ε-iron; PBEsol; average volume per atom: 9.8 Å³ per atom; vs experimental value: Fe (Im-3m): volume = 11.73 Å³/atom (diffraction)
(001) GaO3Y surface in C2/m, no. 12, 18.1 Å thin film; PBE (remark: doubtful: it includes the strain energy of another functional's geometry); surface energy per unit area: 1.34 J/m²
Ge2HfN8Si2Sn in P1, no. 1; PET-OMAD-S (machine-learned potential); enthalpy of formation: -0.56 eV atom⁻¹
ordered In0.5Ga0.25Al0.25Sb in Pmm2, no. 25, point defect V_In⁰, 32-atom host supercell, chemical potentials taken from the elemental phases; PBE; formation energy E_f: 2.30 eV
MoS4Sn in Cm, no. 8, 2D slab, 2-layer; PBE+D3(BJ); average nearest-neighbor distance: 2.443 Å; vertical height h between the lowest and highest atoms: 8.882 Å; average interlayer distance d: 5.720 Å
(100) IrO4Pt surface in P-421m, no. 113, 4.6 Å thin film; PBE; density of states N(E) averaged over approximately EF ± 0.2 eV: 0.812 states/eV per atom
HfGeO4 in Cmmm, neutral O vacancy (next to 1 Ge and 2 Hf), 24-atom cell, from the pure elements; PBE (remark: doubtful: it includes the strain energy of another functional's geometry); formation energy E_f: 4.66 eV
CN2Nb2V in I4/mmm, no. 139; PBE; density of states N(E) averaged over approximately EF ± 0.2 eV: 0.569 states/eV per atom
fluorite-type niobium dihydride in Fm-3m, no. 225, point defect V_Nb⁰, supercell size: 48 atoms; LDA; density of states N(E) averaged over approximately EF ± 0.4 eV: 0.361 states/eV per atom
C2HfSi in Cmc21, no. 36, point defect O_i⁰, +1.5% biaxial epitaxial strain on (10-10) (ordered-phase indexing), 32-atom simulation cell, elemental phases as reference; PBE (remark: doubtful: it includes the strain energy of another functional's geometry); formation energy E_f: -1.63 eV
Al2AsSb in P-4m2, neutral Al vacancy (next to 2 As and 2 Sb), 32-atom cell; PBE; calculated largest Eg near the Fermi energy: 0.741 eV; calculated energy gap between occupied and unoccupied states: 0.000 eV
galena (PbS) in Fm-3m, (110) surface, 8.5 Å film; PBE; calculated electronic band gap: 1.41 eV; vs experimental value: bulk PbS (Fm-3m): band gap = 0.4 eV (298 K)